Computed values

1. Mg2NiO3 (P-3m1): r2SCAN meta-GGA total magnetic moment per atom 0.33 μB/atom
2. V2Sn2S7Se (P3m1): rVV10 total magnetic moment per atom 0.17 μB/atom
3. Cu3FePdNi3 (P4mm): HSE06 hybrid DFT (remark: doubtful: the cell isn't fully relaxed) total magnetic moment per atom 0.80 μB/atom
4. Ba2CrNbO6 (Fm-3m), uniaxial [111] strain of -0.8%: DFT (PBEsol) (remark: not the ground state) total magnetic moment per atom 0.30 μB/atom
5. magnetite (Fe3O4) (Fd-3m), +4.5% shear, axes [110] and [001]: r2SCAN meta-GGA total magnetic moment per atom 0.57 μB/atom; vs observed: unstrained Fe3O4 (inverse spinel, Fd-3m): saturation moment per atom = 0.57 μB (0 K, rounded value)
6. Sr2NiO3I (P4/nmm): r2SCAN meta-GGA total magnetic moment per atom 0.15 μB/atom
7. Mg6MnAs2 (P3): HSE06 hybrid DFT total magnetic moment per atom 0.48 μB/atom
8. MgFe2Pd9 (I4/mmm): WC total magnetic moment per atom 0.70 μB/atom
9. VFeCoAg (Pmmm): MVS (remark: doubtful) total magnetic moment per atom 0.25 μB/atom
10. Fe3In (Pm-3n): r²SCAN+rVV10 total magnetic moment per atom 1.98 μB/atom
11. Cu3Au-type PuPd3: HSE06 hybrid DFT (remark: not the ground state) total magnetic moment per atom 0.00 μB/atom
12. Sr2ReRhO6 (R-3): mBEEF total magnetic moment per atom 0.20 μB/atom
13. Ni3Cd (Pmm2): HSEsol total magnetic moment per atom 0.52 μB/atom
14. Co3CuIn4 (P3m1): r²SCAN+rVV10 total magnetic moment per atom 0.68 μB/atom
15. Dy2CuGa (P4/mmm), uniaxial [001] strain of -0.75%: LDA+U (remark: not the ground state) total magnetic moment per atom 2.61 μB/atom
16. NaFeO2 (R-3m), on the lattice of NaCoO2: DFT (PBEsol) total magnetic moment per atom 0.25 μB/atom; vs observed: unstrained NaFeO2 (R-3m): saturation moment per atom = 1.25 μB (in a saturating field, pulsed-field magnetization to 25 T)
17. IrCo2Ni2 (P4/n): DFT (PBEsol) (remark: doubtful: two programs disagree under PBEsol) total magnetic moment per atom 0.73 μB/atom
18. VNbTaO6 (P42nm), FM spin arrangement: optPBE-vdW total magnetic moment per atom 0.33 μB/atom
19. RuF2Cl2 (Cmmm): HISS (remark: not the ground state) total magnetic moment per atom 0.40 μB/atom
20. Ag2CoSnS4 (I-4), +0.5% (001) biaxial strain: r²SCAN+rVV10 total magnetic moment per atom 0.00 μB/atom
21. CaCoSn (P4/nmm): r2SCAN meta-GGA total magnetic moment per atom 0.44 μB/atom
22. CoPd5 (R32): DFT-LDA total magnetic moment per atom 0.63 μB/atom
23. FeCoNi2 (I4/mmm), +2.4% (001) biaxial strain: optPBE-vdW total magnetic moment per atom 1.42 μB/atom
24. LaGdGeN2O2 (P3m1): PBEsol+SOC total magnetic moment per atom 0.99 μB/atom
25. BaSrCo4O8 (P-31m): r2SCAN meta-GGA (remark: not the ground state) total magnetic moment per atom 1.14 μB/atom
26. Ni3Cu2 (R-3m): HSE06 hybrid DFT total magnetic moment per atom 0.52 μB/atom
27. TiV3Te8 (R-3m), uud state: HSE06+D3(BJ) total magnetic moment per atom 0.12 μB/atom
28. O (P42/mnm), at 4 GPa: rev-vdW-DF2 total magnetic moment per atom 1.00 μB/atom
29. CoNiCu (P3m1), under 12 GPa: PBEsol+SOC total magnetic moment per atom 0.67 μB/atom
30. Fe2Pt3Ni2 (I4mm): DFT (PBEsol) total magnetic moment per atom 1.11 μB/atom
31. Cs2MoCl4IBr (I4mm): DFT (PBEsol) total magnetic moment per atom 0.22 μB/atom
32. CaMn2Sb2 (P-3m1): DFT-LDA (remark: not the ground state) total magnetic moment per atom 1.41 μB/atom